Within optPBE-vdW, CdSiN2 in R-3m (on the lattice of CdCN2) is found to have a D(E) averaged from about 0.2 eV below to about 0.2 eV above E_F of 0.162 states/eV per atom and an average Fermi velocity of 2.949 10⁵ m/s.
Within PET-OMat-S+D3(BJ) (machine-learned potential), HfPt₂S₂Se₄ in Cm is found to have a G_H of 18.19 GPa, a Hill-averaged Young's modulus of 46.96 GPa and a Hill-averaged Poisson ratio of 0.291.
CaCu₂SiSe₃Te in Cm (ordered Cm structure with 54% unlike-atom pairs) was studied in DFT (PBEsol), where its unit-cell edge length a equals 8.094 Å, its b equals 8.706 Å, its unit cell dimension c equals 6.364 Å, its calculated density equals 5.019 g/cm³ and its average nearest-neighbor distance equals 2.415 Å.
ordered Sn₁.₅SiGe₀.₅N₄ in Cm was studied in HSE06 hybrid DFT, where its calculated smallest valence-to-conduction band gap at the same k-point equals 2.402 eV and its orientationally averaged effective hole mass (harmonic average) equals 0.697 mₑ.
Within DFT (PBEsol), FeCo₃ in P6₃/mmc is found to have a lowest ω_opt(Γ) (< 0 if imaginary) of 110.1 cm⁻¹.
MgZnSSe in P63mc was studied in DFT (PBEsol), where its average volume per atom equals 23 Å3/atom.
Zr₂Co₃Ni in R3̄m was studied in HSE06 hybrid DFT, where its average volume per atom equals 13 Å3/atom.
Cu₂CoAlO₄ in P3̄m1 was studied in DFT-LDA, where its calculated band gap E_g equals 0.7 eV.
Within DFT (PBEsol), Co₇Ni₃ in C2/m is found to have a mean distance between the cobalt site and the 12 closest atoms of 2.449 Å.
Within r²SCAN+rVV10, CdI2-type NiO₂ (remark: doubtful) is found to have a calculated band gap E_g of 1.3 eV.
Within PET-MAD-S 1.6 (machine-learned potential), arsenopyrite-type RhSb₂ (-1.2% strain applied along the [100] axis) is found to have a total energy per atom referenced to zero strain of 1.494 meV/atom and an applied uniaxial stress (σ > 0 for tension) of -1.782 GPa.
Within r2SCAN meta-GGA, MgSc₂SnO₆ in P6̄m2 is found to have a heat of formation of -2.9 eV per atom.
Within r2SCAN meta-GGA, CrTe₅ in Cmcm is found to have a net magnetization of 0.3 μ_B/atom.
Within DFT (PBEsol), ordered BaSn₀.₅Ge₀.₅O₃ in P4/mmm (biaxially strained by +1.2% in the (001) plane) is found to have an average volume per atom of 13 Å3/atom.
MoCu₅ in P6̄2m was studied in DFT (PBEsol), where its D(E) averaged from about 0.2 eV below to about 0.2 eV above E_F equals 0.514 states/eV per atom.
BaSrY₂O₅ in P1̄ (biaxially strained by +0.75% in the (001) plane) was studied in HSE06 hybrid DFT, where its calculated smallest valence-to-conduction band gap at the same k-point equals 4.778 eV.
In2GaBNP3 in P1 (+1% biaxial strain in the (010) plane) was studied in HSE06 hybrid DFT, where its unit-cell edge length a equals 5.326 Å, its b equals 5.261 Å, its unit cell dimension c equals 6.184 Å, its calculated density equals 4.903 g/cm³, its average nearest-neighbor distance equals 1.969 Å and its minimum first-shell distance around In equals 2.224 Å.
Within r²SCAN0, guanajuatite (Bi₂Se₃) (-0.75% strain applied along the [010] axis) is found to have a calculated band gap E_g of 2.4 eV. As measured, unstrained Bi2Se3 (tetradymite, R-3m) has a band gap of 0.27 eV (298 K).
Within N12, La₂Pd in R3̄m is found to have a D(E) averaged from about 0.2 eV below to about 0.2 eV above E_F of 1.374 states/eV per atom and an average Fermi velocity of 3.108 10⁵ m/s.
Al₇N₂P₂As₃ in Cm was studied in SevenNet-0 (machine-learned potential), where its heat of formation equals -0.6 eV per atom.
Within DFT (PBEsol), powellite (CaMoO₄) (at 6 GPa) is found to have a calculated band gap E_g of 3.3 eV. As measured, CaMoO4 (tetragonal scheelite, I41/a) at ambient pressure has a band gap of 4.5 eV (single crystal, optical absorption).
ZrNb₆C₂N₅ in Imm2 was studied in SevenNet-0 (machine-learned potential), where its heat of formation equals -0.9 eV per atom.
Within DFT (PBEsol), TiMo₃N₄ in P2/m (biaxially strained by +3% in the (001) plane) is found to have an average volume per atom of 10 Å3/atom.
Within DFT (PBEsol), LiSrHfNbO6 in F-43m is found to have a heat of formation of -3.0 eV per atom.